Computed values

Compound; Space group; System; measured; Functional; Remark; Result
ZrHfO4; P-4m2; -1% biaxial strain in the (001) plane; -; RPBE; -; computed band gap 4.36 eV
Sn1 Te2; P63mc, No. 186; -; -; PBEsol+D3(BJ); doubtful; DOS within ~0.2 eV of EF 0.513 states/eV per atom
C1 Ge1 Sn2; R3m, No. 160; biaxial ε∥ = -1%, (10-10) plane; -; SevenNet-0 (machine-learned potential); -; volume per atom 21.4 Å³ per atom
BaPbTi2O6; Amm2; -0.75% biaxial strain in the (001) plane; -; DFT (PBEsol); -; "unit-cell parameter a 7.791 Å; b lattice parameter 5.593 Å; lattice constant c 5.720 Å; ρ_calc 7.146 g cm⁻³; average nearest-neighbour interatomic distance 2.027 Å; shortest Ti–X distance (X in the first shell) 1.855 Å"
In2 S1 Te1; Fmmm, No. 69; [100], [010] shear strain component = +3.6%; -; DFT (PBE); -; "strain-induced change in total energy 0.958 meV atom⁻¹; shear stress 0.270 GPa"
Ge2 Ni2 Sr1; I4/mmm, No. 139; 6 GPa; Ge2 Ni2 Sr1 (ThCr2Si2 type, I4/mmm) at ambient pressure: band gap = 0 eV (a metal, no gap); AM05; -; computed band gap 0.00 eV
Ge8 Pb3 Si5; Pmm2, No. 25; -; -; DFT (PBE); -; formation enthalpy 0.18 eV atom⁻¹
Co1 Ta1 Ti1; P3m1, No. 156; at the lattice parameters of TaCoMo; -; RPBE; -; "DOS within ~0.2 eV of EF 1.420 states/eV per atom; mean magnitude of the group velocity on the Fermi surface 2.301 10⁵ m/s; degree of spin polarisation around EF 24.69 %; maximum site-projected spin moment 0.916 Bohr magnetons"
Ge2 Si1 W1; P-4m2, No. 115; -; -; DFT (PBEsol); -; "ρ_calc 6.770 g cm⁻³; average nearest-neighbour interatomic distance 2.415 Å; unit-cell parameter a 3.805 Å; lattice constant c 6.050 Å; mean distance d_avg of the 4 nearest atoms from the Ge site 2.431 Å"
Cd5Se2Te3; I-4m2; at 1 GPa; -; PET-OMat-S (machine-learned potential); -; volume per atom 32.8 Å³ per atom
Ca1 O6 Pb1 Ti2; Pmm2, No. 25; -; -; PBE+U; doubtful: it relaxed to a cell whose proportions differ from the given one's by over 8%; volume per atom 12.5 Å³ per atom
Fe4 Ni1 Pd2 Pt1; C2/m, No. 12; -; -; EAM (force field); -; softest optical mode frequency at q = 0 (negative if unstable) 59.93 cm^-1
Al1 Cu1; P4/mmm, No. 123; biaxial ε∥ = +0.75%, (001) plane; unstrained Al1 Cu1 (C2/m): volume = 14.03 Å³/atom (diffraction); vdW-DF-cx; -; volume per atom 13.4 Å³ per atom
Eu1 Si2; I41/amd, No. 141; -; a = 4.29 Å, density = 5.497 g/cm³ (X-ray); DFT (PBE); -; "unit-cell parameter a 4.242 Å; lattice constant c 13.70 Å; ρ_calc 5.606 g cm⁻³; average nearest-neighbour interatomic distance 2.578 Å"
N3 Ti1 V1 Zr1; P-3m1, No. 164; P-3m1-ordered, unlike-pair fraction 33%; -; optB88-vdW; doubtful: it includes the strain energy of another functional's geometry; ΔE relative to the P3m1 configuration 0.816 meV atom⁻¹
cubic Ag2O; Pn-3m; -; volume = 17.50 Å³/atom (diffraction); CHGNet 0.3.0 (machine-learned potential); -; volume per atom 19.1 Å³ per atom